{"formula": "(010)-oriented In2AlP3 surface", "sg": "Cc", "case": "thickness t = 10.5 Å", "xc": "HSE06@PBE", "electron affinity (EA) [eV]": 3.55}
{"formula": "(101)-oriented tetragonal PtS surface", "case": "thickness t = 18.1 Å", "xc": "r2SCAN", "specific surface energy [J/m^2]": 0.92}
{"formula": "B2 TiRu", "sg": "Pm-3m", "case": "W substituting for Ti, 25% W", "xc": "LDA", "remark": "doubtful", "DOS near EF (about ±0.4 eV) [states/eV per atom]": 0.792}
{"formula": "(110)-oriented cubic GaP surface", "case": "thickness t = 15.6 Å", "xc": "revPBE", "IP [eV]": 5.27, "experiment": "ionisation energy = 6.01 eV ((110) face)"}
{"formula": "ZrTa2Mo3C6", "sg": "P2/m", "xc": "PBEsol", "a [angstrom]": 5.422, "unit-cell parameter b [angstrom]": 3.121, "unit cell dimension c [angstrom]": 7.677, "ρ [g cm⁻³]": 10.39, "avg. NN distance rNN [angstrom]": 2.176, "angle β between the conventional lattice vectors a and c [°]": 90.16}
{"formula": "Mo2PAs3", "sg": "Cm", "case": "Si substituting for As (site 1 of 3), 5.56% Si", "xc": "PBEsol", "a [angstrom]": 8.906, "unit-cell parameter b [angstrom]": 3.237, "unit cell dimension c [angstrom]": 7.619, "⟨d⟩ from the doped site to its 8 NNs [angstrom]": 2.719, "relative change in mean atomic volume [%]": -0.424}
{"formula": "Cd3SeTe2", "sg": "P3m1", "case": "neutral vacant Cd site (Va_Cd) (next to 3 Se and 1 Te), supercell size: 24 atoms, reference: pure elements", "xc": "PET-OMat-S+D3(BJ) (machine-learned potential)", "ΔEf [eV]": 2.76}
{"formula": "ZrSn3Se8", "sg": "P-3m1", "case": "S on the Se site (S_Se) (next to 3 Sn), substitution level 1/24", "xc": "HSE06", "calculated widest DOS gap near the Fermi level EF [eV]": 0.709, "calculated energy of the lowest unoccupied state relative to the highest occupied state [eV]": 0.709}
{"formula": "(001)-oriented B1 PbS surface", "case": "thickness t = 15.1 Å", "xc": "HSE06@PBE", "IP [eV]": 4.74, "experiment": "PbS (Fm-3m): ionisation energy = 5 eV (photoemission threshold)"}
{"formula": "(0001)-oriented ilmenite-type MgGeO3 surface", "case": "thickness t = 9.2 Å", "xc": "rigid-ion Morse (force field)", "specific surface energy [J/m^2]": 1.23}
{"formula": "(010)-oriented HfTiSi4 surface", "sg": "Amm2", "case": "thickness t = 7.2 Å", "xc": "BLYP", "remark": "doubtful: it includes the strain energy of another functional's geometry", "specific surface energy [J/m^2]": 1.39}
{"formula": "TaNbN2", "case": "(10-10) film, about 10 Å thick, with P for the outermost N", "xc": "PBEsol", "DOS near EF (about ±0.2 eV) [states/eV per atom]": 0.466}
{"formula": "hexagonal LiO", "sg": "P63/mmc", "case": "S on the O site (S_O), substitution level 1/16", "xc": "PBEsol", "remark": "doubtful: it includes the strain energy of another functional's geometry", "substitution energy E_sub [eV]": 1.63}
{"formula": "(11-20)-oriented GeC surface", "sg": "R-3m", "case": "thickness t = 9.8 Å", "xc": "PBE", "avg. NN distance rNN [angstrom]": 1.738, "slab thickness between the outermost nuclei [angstrom]": 8.546, "minimum nearest-neighbour distance [angstrom]": 1.327}
{"formula": "NaSb", "sg": "P21/c", "xc": "PBEsol", "remark": "doubtful: it includes the strain energy of another functional's geometry", "heat of formation [eV/atom]": -0.32, "experiment": "formation enthalpy = -66.2 kJ/mol"}
{"formula": "K", "sg": "Im-3m", "case": "(001) surface, 7.8 Å film", "xc": "r2SCAN", "WF [eV]": 2.11, "experiment": "K (Im-3m): work function = 2.2 eV (approximate value, photoelectric)"}